First-principles data

At the r2SCAN level, orthorhombic Ni₈FeCo in Cmmm (constrained to the Rh₈FeCo lattice) shows a D(E) averaged from about 0.2 eV below to about 0.2 eV above EF of 1.107 states/eV per atom, a spin polarization ratio near the Fermi energy of -68.92 % and a largest on-site spin moment of 3.311 μB. According to PBEsol, orthorhombic ordered Mg₀.₅Cd₀.₅Te in Amm2 (+3% [010] uniaxial strain) has a lowest photon energy hν with α ≥ 10 μm⁻¹ of 2.413 eV, a reflectivity R(λ = 589 nm) of 27.56 %, a real refractive index (589 nm) of 3.194, a k at 589 nm of 0.219, a real refractive index (193 nm) of 1.137 and a k at 193 nm of 2.402. According to HSE06, monoclinic SnWO₅ in C2 (+3% [010] uniaxial strain) has a theoretical Eg^dir of 4.001 eV. At the HSE06 level, hexagonal CsZnP in P6̄m2 (-2.4% [11̄00] uniaxial strain) shows a volume of 28.2 Å3/atom. At the HLE16 level, tetragonal Pb₂TiO₄ in I4/mmm (constrained to the Ca₂TiO₄ lattice) shows a theoretical Eg^dir of 1.117 eV. In experiments on HgSe (F-43m), the Poisson's ratio is 0.361 (isotropic average of measured elastic constants) and the Debye temperature is 151 K. According to r2SCAN, rhombohedral HgSe in R3m has a C44 of 11.35 GPa, a νH of 0.377, an isotropic aggregate VP of 2.946 km/s, an aggregate shear-wave velocity VS of 1.310 km/s and a θD^el of 142.1 K. At the HISS level, trigonal Na₂ThSb₂ in P3̄m1 (applied [11̄00]–[112̄0] shear of +2.25%) shows a theoretical E_gap of 1.25 eV. According to PBEsol, monoclinic Au₃Cu₇ in C2/m (+2.4% [100] uniaxial strain) has a volume of 13.2 Å3/atom. According to PBEsol, VWS3Se in P3m1 has a D(E) averaged from about 0.4 eV below to about 0.4 eV above EF of 0.290 states/eV per atom, a spin polarization ratio near the Fermi energy of -25.26 % and a largest on-site spin moment of 0.948 μB. At the revTPSS level, rhombohedral InGaMgO₄ in R3m (+1.6% (0001) biaxial strain, out-of-plane dimension fixed) shows an effective mass of electrons of 0.22 m_e. At the PBEsol level, tetragonal Cs₂RhBr₅ in P4/mmm (constrained to the Cs₂RhCl₅ lattice) (remark: doubtful) shows a D(E) averaged from about 0.2 eV below to about 0.2 eV above EF of 0.668 states/eV per atom. At the r2SCAN level, tetragonal LuB₂C₂ in P4/mbm (applied [110]–[001] shear of +1.5%) shows an average nearest-neighbour interatomic distance of 1.733 Å, a shortest Lu–X distance (X in the first shell) of 2.614 Å and a maximum first-shell bond length around lutetium of 2.708 Å.